Simulation summary

## Cs3RbTe2 (P-4m2), +1.5% biaxial strain in the (001) plane
DFT (r2SCAN) results
cell volume per atom: 59.1 Å³/atom

## ordered Ga0.625In0.375N (P3m1)
GFN1-xTB (tight binding) results
cell volume per atom: 14.4 Å³/atom

## YSc5WO12 (P1), +2% biaxial strain in the (001) plane
DFT (PBEsol) results
cell volume per atom: 11.8 Å³/atom

## Cu2ZnSiSe4 (I-42m)
DFT (PBEsol) results
cell volume per atom: 20.7 Å³/atom

## full-Heusler NbFe2Ga (Fm-3m)
DFT (PBEsol) results
cell volume per atom: 12.5 Å³/atom

## TiSi2Se6 (P-31m)
DFT (LDA) results
cell volume per atom: 19.7 Å³/atom

## chalcostibite CuSbS2
MACE-MPA-0 (machine-learned potential) results
cell volume per atom: 21.4 Å³/atom
observed: volume = 20.69 Å³/atom (diffraction)

## Pd2PtAl (P4/mmm)
MS-B86bl results
cell volume per atom: 14.4 Å³/atom

## ordered Ag2AuTa0.5Nb0.5Se2S2 (Pmm2)
DFT (r2SCAN) results
cell volume per atom: 28.2 Å³/atom

## CaYSe2 (P4/mmm)
DFT (r2SCAN) results
cell volume per atom: 24.7 Å³/atom

## MnCo3Ni (Cm)
HISS results
remark: doubtful: the cell isn't fully relaxed
cell volume per atom: 12.9 Å³/atom

## GaAl2N2P (Cm)
PET-OMat-S (machine-learned potential) results
cell volume per atom: 13.7 Å³/atom

## AlPbP (P3m1)
DFT (r2SCAN) results
cell volume per atom: 25.8 Å³/atom

## ordered MgS0.2Se0.2Te0.6 (R3m), -0.8% uniaxial strain along [0001]
DFT (PBEsol) results
cell volume per atom: 29.4 Å³/atom

## ordered ZnS0.75Te0.125Se0.125 (Pm)
r2SCAN+D3(BJ)-ATM results
cell volume per atom: 20.7 Å³/atom

## BiOF (P3m1)
r2SCAN+D3(BJ) results
cell volume per atom: 16.6 Å³/atom
observed: BiOF (P4/nmm): volume = 14.57 Å³/atom (diffraction)

## LuGaB2O6 (R-3)
DFT (PBEsol) results
cell volume per atom: 9.9 Å³/atom

## Sc2PtPd (P4/mmm)
PET-OMat-S (machine-learned potential) results
cell volume per atom: 18.2 Å³/atom

## delta-Al3Ni2 (P-3m1), -1% uniaxial strain along [11-20]
DFT (LDA) results
cell volume per atom: 12.9 Å³/atom

## Sr2CuO4 (I4/mmm)
MACE-MPA-0 (machine-learned potential) results
cell volume per atom: 13.6 Å³/atom

## ordered In0.75Al0.25P0.75As0.25 (Amm2)
DFT (PBEsol) results
cell volume per atom: 24.7 Å³/atom

## 2H-WSe2 (P63/mmc)
r2SCAN+rVV10 results
cell volume per atom: 20.7 Å³/atom
observed: volume = 20.15 Å³/atom (diffraction)

## rock-salt HgSe (Fm-3m)
r2SCAN+SOC results
cell volume per atom: 23.4 Å³/atom
observed: HgSe (F-43m): volume = 28.07 Å³/atom (diffraction)

## GaAlNAs (P222_1), -2% biaxial strain in the (010) plane
DFT (r2SCAN) results
cell volume per atom: 15.8 Å³/atom

## Sr2Ca2Bi2S (I4/mmm), -4.5% uniaxial strain along [001]
DFT (r2SCAN) results
cell volume per atom: 32.9 Å³/atom

## TlHfS2Cl (P21/m), +1.5% uniaxial strain along [010]
OFR2 results
cell volume per atom: 25.6 Å³/atom

## MnCoTe (F-43m), -3% uniaxial strain along [111]
rMS-RPBEl results
cell volume per atom: 16.3 Å³/atom

## ordered MgP0.5As1.5 (Cmc2_1)
PBEsol+U results
cell volume per atom: 24.3 Å³/atom

## MnFe2In (Fm-3m)
DFT (LDA) results
remark: not the ground state; doubtful
cell volume per atom: 12.2 Å³/atom

## RbTaAs2 (I-42d)
HSEsol results
cell volume per atom: 34.8 Å³/atom

## RbAg3Te2 (P-3m1), +1.6% biaxial strain in the (0001) plane
rMS-RPBEl results
cell volume per atom: 41.4 Å³/atom
observed: unstrained RbAg3Te2 (C2/m): volume = 28.47 Å³/atom (diffraction)

## CuRh2Zn (I-4m2)
DFT (r2SCAN) results
cell volume per atom: 13.2 Å³/atom